Calculated properties

ScPt2Sn (P6_3/mmc) by PET-OMat-S (machine-learned potential) (remark: without LO-TO splitting) -> top zone-centre optical mode 207 cm-1
A-type yttrium oxide by r2SCAN meta-GGA -> V/N 13.5 Å³ per atom; vs expt.: Y2O3 (Ia-3): volume = 14.87 Å³/atom (diffraction)
Pd2Cu2InSn (I4mm), +1.6% biaxial strain in the (110) plane by vdW-DF-cx -> density of states within about 0.2 eV of the Fermi energy 0.388 states/eV per atom
TiSi2C3 (I-4m2), +1.5% uniaxial strain along [001] by DFT-LDA -> calculated bandgap energy 0.75 eV
Cu3BiSe4 (C2/m) by r2SCAN meta-GGA -> calculated bandgap energy 0.00 eV
Sn3Ge3S4Te2 (Cm) by GGA-PBEsol -> V/N 24.1 Å³ per atom
NaYW2O8 (I-4) by GGA-PBEsol -> lowest zone-centre optic mode frequency (negative when imaginary) 75.61 cm-1, average electronic part of the relative permittivity 4.097, directionally averaged long-wavelength refractive index 2.024, birefringence (ne − no) 0.013
AlNbO4 (aluminum niobate) (I-4m2), started as I-4m2 by GGA-PBEsol (remark: without LO-TO splitting) -> top zone-centre optical mode 695 cm-1